Computed values

Task: estimate the GGA-PBE result for MoSb (P-6m2, #187) (remark: without LO-TO splitting).
Answer: highest zone-center phonon frequency 243 cm⁻¹

Task: estimate the GFN1-xTB (tight binding) result for ordered AlAs$_{0.75}$Sb$_{0.25}$ (Amm2, #38) (remark: without LO-TO splitting).
Answer: highest zone-center phonon frequency 369 cm⁻¹

Task: estimate the PW91 result for Mg$_{3}$Sb$_{2}$ (P-3m1, #164) (-1% (10-10) biaxial strain) (remark: without LO-TO splitting).
Answer: highest zone-center phonon frequency 250 cm⁻¹

Q: What does LDA give for WReO$_{6}$ (Pmma, #51) (remark: without LO-TO splitting)?
A: The highest zone-center phonon frequency is 1028 cm⁻¹.

In the lab, GaN (F-43m) shows a highest zone-centre phonon of 552 cm⁻¹.
Task: estimate the GGA-PBE result for cubic GaN (remark: without LO-TO splitting).
Answer: highest zone-center phonon frequency 513 cm⁻¹

Task: estimate the PET-OMAD-S (machine-learned potential) result for ordered AlP$_{0.75}$As$_{0.25}$ (R3m, #160) (remark: without LO-TO splitting).
Answer: highest zone-center phonon frequency 450 cm⁻¹

Q: What does MACE-MPA-0 (machine-learned potential) give for LiLaHfZrO$_{6}$ (I-4, #82) (remark: without LO-TO splitting)?
A: The highest zone-center phonon frequency is 782 cm⁻¹.

In experiments on GaS (3R rhombohedral R-3m), the highest zone-centre phonon is 362 cm⁻¹ (film, Raman).
Q: What does PBE+D3(BJ) give for GaS (R-3m, #166) (+2.4% biaxial strain parallel to (0001), zero out-of-plane strain) (remark: without LO-TO splitting)?
A: The highest zone-center phonon frequency is 351 cm⁻¹.

Q: What does SevenNet-0 (machine-learned potential) give for MgHf$_{2}$Zr (Pmm2, #25) (remark: without LO-TO splitting)?
A: The highest zone-center phonon frequency is 203 cm⁻¹.

Q: What does PBE+D3(BJ) give for 1T-SnSe2 (P-3m1) (-1.5% biaxial strain in the (0001) plane, other dimensions held) (remark: without LO-TO splitting)?
A: The highest zone-center phonon frequency is 247 cm⁻¹.

Task: estimate the GGA-PBEsol result for Na3AsS4 (P-43m) (on the lattice of Na3TaS4) (remark: without LO-TO splitting).
Answer: highest zone-center phonon frequency 412 cm⁻¹

Q: What does LDA give for hcp Ir (P63/mmc) (at 20 GPa) (remark: without LO-TO splitting)?
A: The highest zone-center phonon frequency is 237 cm⁻¹.

Experiment gives unstrained SiC (3C (zinc blende), F-43m) a highest zone-centre phonon of 797.5 cm⁻¹ (292 K, FTIR reflectance).
Q: What does PET-OMAD-S (machine-learned potential) give for zincblende SiC (-1% uniaxial deformation along [001]) (remark: without LO-TO splitting)?
A: The highest zone-center phonon frequency is 788 cm⁻¹.

Q: What does SevenNet-0 (machine-learned potential) give for AgAl (P-6m2, #187) (remark: without LO-TO splitting)?
A: The highest zone-center phonon frequency is 247 cm⁻¹.

Task: estimate the SevenNet-l3i5 (machine-learned potential) result for Hf$_{3}$Zr$_{2}$B$_{4}$N (R3m, #160) (remark: without LO-TO splitting).
Answer: highest zone-center phonon frequency 547 cm⁻¹

Q: What does MACE-MPA-0 (machine-learned potential) give for PbSiCSn (P3m1, #156) (remark: without LO-TO splitting)?
A: The highest zone-center phonon frequency is 708 cm⁻¹.

Q: What does PET-MAD-S 1.6 (machine-learned potential) give for a sheet of PbHgSe2 (-1.5% biaxial strain in its plane) (remark: without LO-TO splitting)?
A: The highest zone-center phonon frequency is 180 cm⁻¹.

Task: estimate the SevenNet-l3i5 (machine-learned potential) result for SnPbSi$_{6}$ (P-42m, #111) (fixed SnGeSi$_{6}$ cell) (remark: without LO-TO splitting).
Answer: highest zone-center phonon frequency 496 cm⁻¹

When HgSe (F-43m) is measured, the highest zone-centre phonon is 133 cm⁻¹ (90 K, Raman scattering).
Q: What does PBE+D3(BJ) give for wurtzite HgSe (remark: without LO-TO splitting)?
A: The highest zone-center phonon frequency is 175 cm⁻¹.

Task: estimate the SevenNet-0 (machine-learned potential) result for ordered Hf$_{0.5}$Zr$_{0.5}$B (P4/mmm, #123) (remark: without LO-TO splitting).
Answer: highest zone-center phonon frequency 598 cm⁻¹

Task: estimate the PET-OMat-S (machine-learned potential) result for YLuSc$_{8}$Ga$_{2}$N$_{12}$ (C2/m, #12) (remark: without LO-TO splitting).
Answer: highest zone-center phonon frequency 681 cm⁻¹

In experiments on ZnO (P63mc) at ambient pressure, the highest zone-centre phonon is 551.7 cm⁻¹ (single crystal, 10 K, inelastic neutron scattering).
Q: What does GGA-PBEsol give for ZnO (at 8 GPa) (remark: without LO-TO splitting)?
A: The highest zone-center phonon frequency is 569 cm⁻¹.

Task: estimate the r²SCAN result for half-Heusler HfNiSn (F-43m) (-4.5% uniaxial strain along [111]) (remark: without LO-TO splitting).
Answer: highest zone-center phonon frequency 260 cm⁻¹

Task: estimate the r²SCAN result for BiScO3 (R3m) (at 5 GPa) (remark: without LO-TO splitting).
Answer: highest zone-center phonon frequency 650 cm⁻¹

Q: What does PET-OMat-S+D3(BJ) (machine-learned potential) give for Zn$_{2}$CdO$_{3}$ (Cmc2$_{1}$, #36) (+3% biaxial strain parallel to (001), zero out-of-plane strain) (remark: without LO-TO splitting)?
A: The highest zone-center phonon frequency is 473 cm⁻¹.

Task: estimate the GGA-PBE result for Heusler VFe$_{2}$Al (remark: without LO-TO splitting).
Answer: highest zone-center phonon frequency 374 cm⁻¹

Task: estimate the CHGNet 0.3.0 (machine-learned potential) result for TiWO5 (Pmma) (remark: without LO-TO splitting).
Answer: highest zone-center phonon frequency 816 cm⁻¹

Q: What does AM05 give for Ir$_{3}$Al (Pm-3m, #221) (fixed Ir$_{3}$In cell) (remark: without LO-TO splitting)?
A: The highest zone-center phonon frequency is 210 cm⁻¹.

Task: estimate the GGA-PBEsol result for BaMg$_{3}$Al$_{2}$Nb$_{2}$O$_{12}$ (I4mm, #107) (remark: without LO-TO splitting).
Answer: highest zone-center phonon frequency 942 cm⁻¹

Task: estimate the PET-OMat-S (machine-learned potential) result for Al$_{9}$PtNi$_{2}$ (P4/mmm, #123) (remark: without LO-TO splitting).
Answer: highest zone-center phonon frequency 363 cm⁻¹

Q: What does optB88-vdW give for ScBiSe$_{2}$Te (R3m, #160) (remark: without LO-TO splitting)?
A: The highest zone-center phonon frequency is 238 cm⁻¹.

Task: estimate the PET-MAD-S 1.6 (machine-learned potential) result for Bi$_{2}$TiCrO$_{8}$ (I-4, #82) (remark: without LO-TO splitting).
Answer: highest zone-center phonon frequency 834 cm⁻¹